Q: What does GGA-PBEsol give for Ca5Mg intermetallic (P-62m, hexagonal)?
A: The lattice parameter along the a axis is 6.481 angstrom, the lattice constant c is 6.091 angstrom, the density is 1.684 g/cc and the mean nearest-neighbour distance is 3.672 angstrom.

Q: What does r²SCAN give for MgMoN2 (P63/mmc)?
A: The lattice parameter along the a axis is 2.909 angstrom, the lattice constant c is 10.53 angstrom, the density is 6.382 g/cc, the mean nearest-neighbour distance is 2.126 angstrom, the minimum first-shell coordination distance d_min of N is 2.118 angstrom and the longest N bond length in the first coordination shell is 2.150 angstrom.
As measured, it has a = 2.911, c = 10.55 Å (298 K, diffraction).

Task: estimate the r²SCAN result for HfAg5 (P4/mmm) (+2% biaxial strain in the (001) plane).
Answer: lattice parameter along the a axis 3.020 angstrom, lattice constant c 11.92 angstrom, density 10.96 g/cc, mean nearest-neighbour distance 2.898 angstrom, minimum first-shell coordination distance d_min of Ag 2.872 angstrom and strain perpendicular to the (001) plane -3.073 %

Task: estimate the r²SCAN result for ilmenite-type ZnGeO3 (+2.4% (0001) biaxial strain).
Answer: lattice parameter along the a axis 5.085 angstrom, lattice constant c 13.62 angstrom, density 6.076 g/cc, mean nearest-neighbour distance 1.920 angstrom, minimum first-shell coordination distance d_min of Zn 2.013 angstrom and longest Zn bond length in the first coordination shell 2.013 angstrom
When ZnGeO3 (ilmenite type, high-pressure phase, R-3) is measured, a = 4.957, c = 13.86 Å.

Task: estimate the r²SCAN result for the sodium gold barium selenide NaAuBaSe2 (P2/c, monoclinic).
Answer: lattice parameter along the a axis 7.402 angstrom, unit cell dimension b 5.069 angstrom, lattice constant c 8.258 angstrom, density 5.697 g/cc, mean nearest-neighbour distance 2.710 angstrom and cell angle beta (conventional cell) 104.2 deg

Task: estimate the r²SCAN result for AuCu intermetallic (Pmmn, orthorhombic).
Answer: lattice parameter along the a axis 2.782 angstrom, unit cell dimension b 3.484 angstrom, density 14.75 g/cc and mean nearest-neighbour distance 2.607 angstrom
When AuCu (tetra-auricupride, P4/mmm) is measured, the density is 15.03 g/cm³.

Task: estimate the r²SCAN result for chalcopyrite AuInTe2.
Answer: lattice parameter along the a axis 6.439 angstrom, lattice constant c 12.87 angstrom, density 7.056 g/cc, mean nearest-neighbour distance 2.765 angstrom and average distance from Au to its 4 nearest neighbors 2.742 angstrom

Task: estimate the HSE result for the cesium mercury selenide Cs2HgSe (Fm-3m, cubic).
Answer: lattice parameter along the a axis 8.713 angstrom, density 5.476 g/cc and mean nearest-neighbour distance 3.773 angstrom

Task: estimate the r²SCAN result for Y4HfZrZn6 intermetallic (C2/m, monoclinic).
Answer: lattice parameter along the a axis 14.75 angstrom, unit cell dimension b 4.900 angstrom, lattice constant c 8.498 angstrom, density 6.730 g/cc, mean nearest-neighbour distance 2.945 angstrom and cell angle beta (conventional cell) 125.2 deg

Task: estimate the HSE result for Cd2Zn2S3Se (Cmm2, orthorhombic).
Answer: lattice parameter along the a axis 8.027 angstrom, unit cell dimension b 8.076 angstrom, lattice constant c 5.773 angstrom, density 4.710 g/cc, mean nearest-neighbour distance 2.428 angstrom and average distance from Cd to its 4 nearest neighbors 2.559 angstrom

Task: estimate the r²SCAN result for Rh7Ga intermetallic (Fm-3m, cubic).
Answer: lattice parameter along the a axis 7.598 angstrom, density 11.96 g/cc, mean nearest-neighbour distance 2.686 angstrom, minimum first-shell coordination distance d_min of Rh 2.686 angstrom and longest Rh bond length in the first coordination shell 2.686 angstrom

Q: What does r²SCAN give for BeMg3Te4 (Cm) (remark: doubtful: two programs disagree under PBEsol)?
A: The lattice parameter along the a axis is 14.72 angstrom.